Calculated properties

PBE0@PBE gives Ga2AlP3 in P3m1 (+0.5% biaxial strain in the (11-20) plane) a calculated smallest direct gap of 3.239 eV. HSE06@PBE gives 3C-SiC in F-43m a calculated smallest direct gap of 5.752 eV. Measurements on it find a smallest direct gap of 6.0 eV (cubic, 300 K). PBEsol0 gives PtZrSi in F4̄3m a calculated smallest direct gap of 3.328 eV. GW (G0W0@PBE) gives Ru₂GeSi in P2₁ (uniaxial strain ε = -2.25% along [010]) (remark: doubtful: the gap is so narrow that the bands may be crossed or inverted) a calculated smallest direct gap of 0.293 eV. In the lab, unstrained RuSi0.5Ge0.5 (alloy, P213) shows a band gap of 0.2 eV (electrical transport). LAK gives Hf3ZrSe8 in I-42m a calculated smallest direct gap of 1.226 eV. r²SCAN gives SrCaZr2O6 in P4/mmm (on the lattice of SrCaTi2O6) a calculated smallest direct gap of 4.076 eV. GW (G0W0@PBE) gives cubic SrTiO3 in Pm-3m (started as Pmmm) a calculated smallest direct gap of 3.736 eV. When it is measured, the smallest direct gap is 3.74 eV (photoelectrolysis quantum efficiency). PBE0@PBE gives PbCdO₂ in P4mm (pressurized to 1 GPa) a calculated smallest direct gap of 3.627 eV.